Calculated properties

NbZrN2 (P-6m2), biaxial ε∥ = +1%, (0001) plane
functional: MACE-MPA-0 (machine-learned potential)
E(ε) − E(0): 3.946 meV/atom
average in-plane normal stress (+ tensile, − compressive): 5.514 GPa

cubic K3Bi (Fm-3m), +1% uniaxial strain along [110]
functional: r2SCAN meta-GGA
remark: without LO-TO splitting
highest phonon wavenumber at q = 0 (without LO–TO splitting): 113 1/cm

ordered Sn0.125Si0.875 (R3), biaxial ε∥ = -4.5%, (11-20) plane
functional: DFT (PBEsol)
mean atomic volume: 18.1 Å^3/atom

Co6Fe5Ti (P2/m)
functional: MACE-MPA-0 (machine-learned potential)
ΔEf: -0.10 eV per atom

SnNbPb2O6 (I4/m), lattice fixed to that of Ba2NbSnO6
functional: TPSS
electronic DOS in a window of about ±0.2 eV centered on the Fermi energy: 0.164 states/eV per atom

potassium fluoride (KF) (Fm-3m)
functional: DFT (PBEsol)
mean atomic volume: 18.7 Å^3/atom
experiment: volume = 19.11 Å³/atom (diffraction)

hafnium nitride (HfN) (P6_3/mmc), uniaxial [0001] strain of +1.6%, laterally clamped
functional: PET-MAD-S 1.6 (machine-learned potential)
wavenumber of the lowest-lying optical phonon at the Brillouin zone centre (negative if imaginary): 126.5 1/cm

ordered Hf0.5Ti0.5NbCN (P3m1), uniaxial [11-20] strain of -1%
functional: r2SCAN meta-GGA
electronic DOS in a window of about ±0.2 eV centered on the Fermi energy: 0.205 states/eV per atom
E(ε) − E(0): 1.771 meV/atom
uniaxial stress (+ tensile, − compressive): -4.987 GPa